| Formula | Space group | Case | Theory | Remark | Result | measured |
|---|---|---|---|---|---|---|
| SrRuO3 | I4/mcm | +2.4% uniaxial strain along [100] | SevenNet-0 (machine-learned potential) | - | energy relative to the unstrained cell 2.600 meV/atom; uniaxial stress, positive in tension 2.786 GPa | - |
| wurtzite HgSe | - | lattice parameters set to CdSe values | PBE | - | elastic constant C44 10.48 GPa; Poisson's ratio (Hill average) 0.385; longitudinal speed of sound in a polycrystal 2.924 km/s; transverse speed of sound in a polycrystal 1.264 km/s; elastic Debye temperature 137.1 K | unstrained HgSe (F-43m): Poisson's ratio = 0.361 (isotropic average of measured elastic constants); unstrained HgSe (zincblende, F-43m): Debye temperature = 151 K (from elastic constants, low-temperature limit) |
| GaP | - | - | r2SCAN | - | volume 20.2 Å³ per atom | volume = 20.24 Å³/atom (diffraction) |
| Ru3Rh2Al5 | P4/mmm | +1% (100) biaxial strain | PBE | doubtful: the k-mesh, or the interpolation on it, may be too coarse | density of states at the Fermi level 0.567 states/eV per atom | - |
| Rb2Ca2AsSb | P4mm | +1.5% (001) biaxial strain | PBEsol+D3(BJ) | - | volume 35.3 Å³ per atom | - |
| Al5In3P2Bi2Sb4 | Cm | - | PET-OMat-S (machine-learned potential) | - | lowest optical phonon at the zone centre (negative if imaginary) 23.73 cm⁻¹ | - |
| SrAlSnH | P3m1 | - | SCAN | - | hole mass (harmonic mean over directions) 0.181 m_e | - |
| YSc2InN4 | I-4m2 | - | PBEsol | doubtful | static dielectric constant 71.3 | - |
| ZrNbW2N4 | Pmm2 | -1.5% (001) biaxial strain | r2SCAN | - | longest distance from N to its first shell of neighbours 2.270 Å; strain normal to the (001) plane 1.051 % | - |
| W2Se3Te | Pmm2 | - | PBE+D3(BJ) | - | energy relative to the Pmn21 order -0.055 meV/atom | - |
| HfTi3N2 | Pmn21 | +2.4% (001) biaxial strain | r2SCAN | - | longest distance from Ti to its first shell of neighbours 2.129 Å; strain normal to the (001) plane -2.234 % | - |
| wurtzite GaSb | P63mc | - | WC | doubtful: it includes the strain energy of another functional's geometry | energy relative to the zinc blende structure 9.86 meV/atom | - |